formula, space group, theory, volume [Å³ per atom], measured
Be₂CdMgS₄, "Pc, monoclinic", r2SCAN+rVV10, 18.5, -
ScHf5Pd16Si7, P4/mmm, r2SCAN, 15.3, -
Zn₄Ge₅P₆Te, "F-43m, cubic", r2SCAN, 21.2, -
Mo₂Mn₃CoN₆, "R3m, rhombohedral", r2SCAN, 9.6, -
AlCuSi₂N₄, "I-4, tetragonal", r2SCAN+rVV10, 9.8, -
PbIn₃AuNa, "Cmcm, orthorhombic", r2SCAN, 25.6, -
BiAg₂Cl₂F₃, "P-1, triclinic", HSE06, 23.9, -
Cd₁₂Hg₃GdPS₁₅, "R3m, rhombohedral", r2SCAN+rVV10, 25.5, -
In₈Cu₁₆PbB₇Se₃₁Cl, "P1, triclinic", r2SCANh, 21.1, -
BeAlF5, Pnma, r2SCAN, 10.8, -
K₃SbO₃, "P2₁3, cubic", r2SCAN+rVV10, 20.2, "volume = 20.81 Å³/atom (293 K, diffraction)"
IrTiGe, "Pnma, orthorhombic", r2SCAN, 15.2, -
Pd₂Rh₄Co, "R-3m, rhombohedral", PBEsol, 13.4, -
Sr₁₂GeAs₃N₄, "P2₁/m, monoclinic", r2SCAN, 26.5, -
Sc2Ga4O9, C2/m, r2SCAN, 11.3, -
LiNd3CuHf(SO4)4(TeO3)4, P1, r2SCAN+U, 14.2, -
CaSrNCl, "P2₁/m, monoclinic", r2SCAN+rVV10, 20.7, -
NiBiO₄, "I4₁md, tetragonal", r2SCAN, 11.6, -
Al₃₂NiSb₃₂, "P-43m, cubic", r2SCAN, 29.0, -
Co₂Pa, "P-3m1, trigonal", r2SCAN+rVV10, 16.4, -
Bi₃Ba₃K₂, "P6₃/mcm, hexagonal", r2SCAN+rVV10, 43.5, -
Al7TiV7BO28, P1, HSE06, 11.0, -
HoNiGe3, Cmmm, r2SCAN, 17.6, -
Cu₄Bi₃O₄S₄, "I4/mmm, tetragonal", r2SCAN+rVV10, 16.5, -